{"compound": "FeSe", "space_group": "P4/nmm", "system": "sheet, 1 layer", "lab value": "FeSe (P4/nmm): work function 5.05 eV (on the (001) face, by laser photoemission, on a cleaved crystal)", "method": "DFT-LDA", "remark": "doubtful", "vacuum work function [eV]": 4.58}
{"compound": "face-centered cubic ruthenium(111) surface", "system": "15.2 Å thick", "lab value": "Ru (P63/mmc): work function 4.5 eV", "method": "optB88-vdW", "vacuum work function [eV]": 5.21}
{"compound": "tetragonal ScAg2(001) surface", "space_group": "#139", "system": "9.0 Å thick", "method": "optB88-vdW", "vacuum work function [eV]": 4.35}
{"compound": "TiNbRu2", "space_group": "P4/mmm", "system": "(110) surface, 8.6 Å film", "method": "DFT (r2SCAN)", "vacuum work function [eV]": 4.48}
{"compound": "B2 PdAl(110) surface", "system": "6.5 Å thick", "method": "DFT (PBEsol)", "vacuum work function [eV]": 4.77}
{"compound": "rhombohedral Ti3Nb3Bi2(10-10) surface", "space_group": "#155", "system": "4.3 Å thick", "method": "DFT (r2SCAN)", "vacuum work function [eV]": 3.84}
{"compound": "monoclinic rhodium silicide(010) surface", "space_group": "#14", "system": "9.2 Å thick", "method": "SCAN", "vacuum work function [eV]": 4.63}
{"compound": "hexagonal zirconium nitride(10-10) surface", "space_group": "#194", "system": "5.5 Å thick", "lab value": "ZrN (Fm-3m): work function 3.9 eV", "method": "DFT (PBE)", "vacuum work function [eV]": 3.45}
{"compound": "C54 titanium disilicide(010) surface", "space_group": "#70", "system": "4.1 Å thick", "lab value": "TiSi2 (Fddd): work function 3.95 eV", "method": "DFT (PBE)", "vacuum work function [eV]": 4.44}
{"compound": "hexagonal Li3Ag(0001) surface", "space_group": "#194", "system": "7.0 Å thick", "method": "RPBE", "vacuum work function [eV]": 3.35}
{"compound": "MnPdGe", "space_group": "P-62m", "system": "(10-10) surface, 4.0 Å film", "method": "DFT-LDA", "vacuum work function [eV]": 4.81}
{"compound": "FeSi-type cobalt monosilicide(001) surface", "system": "8.9 Å thick", "lab value": "CoSi (P213): work function 4.87 eV (polycrystal)", "method": "RPBE", "vacuum work function [eV]": 4.40}
{"compound": "CoNiGeSi", "space_group": "Pmc21", "system": "(010) surface, 11.6 Å film", "method": "RPBE", "vacuum work function [eV]": 4.12}
{"compound": "Pd2SiGe", "space_group": "Pmc21", "system": "(010) surface, 6.2 Å film", "method": "DFT (r2SCAN)", "vacuum work function [eV]": 4.27}
{"compound": "CuSnO2", "space_group": "P4mm", "system": "sheet, 3 layers", "method": "PBE+D3", "remark": "doubtful", "vacuum work function [eV]": 5.34}
{"compound": "orthorhombic NiCu3(110) surface", "space_group": "#47", "system": "6.1 Å thick", "method": "DFT (PBE)", "vacuum work function [eV]": 4.77}
{"compound": "Ta2MoReS8", "space_group": "Cm", "system": "sheet, 2 layers", "method": "PBE+D3(BJ)", "vacuum work function [eV]": 5.47}
{"compound": "IrO2", "system": "(100) film, about 11 Å thick", "method": "DFT (PBEsol)", "vacuum work function [eV]": 6.16}
{"compound": "monoclinic WMo6(100) surface", "space_group": "#12", "system": "9.0 Å thick", "method": "revPBE", "vacuum work function [eV]": 3.85}
{"compound": "InSbTe3", "space_group": "R3m", "system": "sheet, 3 layers", "method": "PBE+D3(BJ)", "remark": "doubtful", "vacuum work function [eV]": 5.14}
{"compound": "trigonal MoSeTe", "space_group": "#156", "system": "sheet, 4-layer slab", "method": "DFT-LDA", "remark": "doubtful", "vacuum work function [eV]": 4.18}
{"compound": "trigonal SiNb2N3(10-10) surface", "space_group": "#164", "system": "7.4 Å thick", "method": "DFT (PBE)", "vacuum work function [eV]": 3.81}
{"compound": "monoclinic Sb4SeTe5(010) surface", "space_group": "#12", "system": "6.3 Å thick", "method": "DFT (PBEsol)", "vacuum work function [eV]": 4.83}
{"compound": "ZrTiSe3Te", "space_group": "Pm", "system": "sheet, 3 layers", "method": "PBE+D3(BJ)", "remark": "doubtful", "vacuum work function [eV]": 5.04}